DFT results

Formula & Symmetry & System & measured & Theory & Remark & Result \\
\hline
tetragonal RhCoNiAl$_3$ & #99 & (110)-oriented surface, 8.2 Å thick & - & BEEF-vdW & - & calculated band gap 0.00 eV \\
tetragonal W$_4$Mn & #87 & (100)-oriented surface, 10.3 Å thick & - & HISS & - & vacuum work function 4.09 eV \\
cubic Ta$_3$Zn$_2$N & #213 & (001)-oriented surface, 5.2 Å thick & - & GAM & doubtful: it includes the strain energy of another functional's geometry & surface energy per unit area 2.93 J/m^2 \\
rhombohedral SrPd$_2$In & #166 & - & - & PBEsol & doubtful & average electron speed at the Fermi level 6.661 10⁵ m/s \\
monoclinic ordered Al$_{0.75}$In$_{0.25}$Br$_3$ & #5 & - & - & HSE06+D3 & - & calculated band gap 4.18 eV \\
monoclinic ordered BiSbS$_{0.5}$Te$_{2.5}$ & #10 & nanosheet, 2-layer slab & - & TASK & - & electron affinity 3.96 eV \\
hexagonal HfCu$_2$ & #191 & (11-20)-oriented surface, 10.6 Å thick & - & r2SCAN & - & density of states within about 0.2 eV of the Fermi energy 0.715 states/eV per atom \\
HfZrTi6Mn4 & I4/mmm & - & - & r2SCAN & - & ρ 7.001 g cm⁻³; average nearest-neighbor distance 2.610 angstrom; cell length a 4.260 angstrom; unit cell dimension c 20.30 angstrom; mean interatomic distance between zirconium and its 12 nearest neighbouring atoms 3.060 angstrom; mean interatomic distance between hafnium and its 12 nearest neighbouring atoms 3.060 angstrom \\
orthorhombic ordered Sc$_{0.875}$Al$_{0.125}$N & #47 & C atom occupying a N lattice site (site 1 of 4), 1 in every 16 substituted & - & r2SCAN & - & ΔE$_{sub}$ 4.08 eV \\
tetragonal MgCr$_5$S$_8$ & #119 & neutral native Mg interstitial, 28-atom supercell, referenced to the pure elements & - & r2SCAN & - & formation enthalpy -1.31 eV \\
Tl2CdGeS4 & I-42m & - & - & r2SCAN & - & calculated minimum direct band gap 1.301 eV \\
A15 elemental chromium & - & (111)-oriented surface, 4.2 Å thick & bulk Cr (Im-3m): band gap = 0 eV (a metal, no gap) & PBEsol & doubtful & calculated band gap 0.00 eV \\
tetragonal V$_5$Rh$_4$Pd & #123 & Ti atom occupying a vanadium lattice site (site 1 of 3), 10% Ti-doped & - & HISS & doubtful: the cell isn't fully relaxed & density of states within about 0.4 eV of the Fermi energy 0.683 states/eV per atom \\
tetragonal Ta$_4$Ir$_5$Zn & #123 & (101)-oriented surface, 11.4 Å thick & - & optPBE-vdW & - & vacuum work function 4.54 eV \\
rhombohedral CdZn$_5$S$_6$ & #146 & neutral H interstitial defect, supercell of 24 atoms & - & HSE12 & - & calculated energy of the lowest unoccupied state relative to the highest occupied state 1.546 eV; net magnetic moment of the simulation cell (spin only) 1 μB; largest local magnetic moment (spin contribution) 0.177 μB \\
monoclinic Al$_2$B$_2$N$_3$As & #8 & - & - & optB88-vdW & doubtful: it includes the strain energy of another functional's geometry & heat of formation -0.74 eV/atom \\
orthorhombic BiInSe$_3$ & #62 & - & BiInSe3 (alloy, R-3m): band gap = 0.85 eV (film, optical) & HSE03+SOC & - & calculated band gap 1.33 eV \\
Zr2Ru3NiGe3 & Amm2 & - & - & LDA & - & density of states within about 0.4 eV of the Fermi energy 0.664 states/eV per atom \\
trigonal Ti$_2$Pd$_3$Te$_8$Se$_2$ & #156 & Zr atom occupying a Ti lattice site (next to 3 Se and 3 Te), 1 in every 6 substituted & - & r²SCAN+D3(BJ) & - & cell length a 3.909 angstrom; unit cell dimension c 28.64 angstrom; mean dopant–neighbour distance over the 6 closest atoms 2.808 angstrom; atomic volume change ΔΩ/Ω$_0$ 0.900 % \\
cubic UV$_2$ & #227 & - & - & HSE06 & - & density of states within about 0.4 eV of the Fermi energy 1.180 states/eV per atom \\
monoclinic NbVS$_5$ & #11 & nanosheet, 2-layer slab & - & r²SCAN+D3(BJ)-ATM & - & density of states within about 0.2 eV of the Fermi energy 0.356 states/eV per atom \\
tetragonal LiAgMoO$_4$ & #82 & (100)-oriented surface, 10.1 Å thick & - & PBEsol & - & ionisation energy 6.85 eV \\
CsHg2InTe4 & I222 & neutral Hg interstitial, 32-atom cell & - & r2SCAN & - & calculated largest energy gap near the Fermi level 1.766 eV; calculated energy of the lowest unoccupied state relative to the highest occupied state 1.766 eV \\
In3Al3P5Sb & Cm & neutral Sb-on-In antisite (site 1 of 3), 36-atom cell & - & HSE06 & - & calculated largest energy gap near the Fermi level 1.046 eV; calculated energy of the lowest unoccupied state relative to the highest occupied state 1.046 eV \\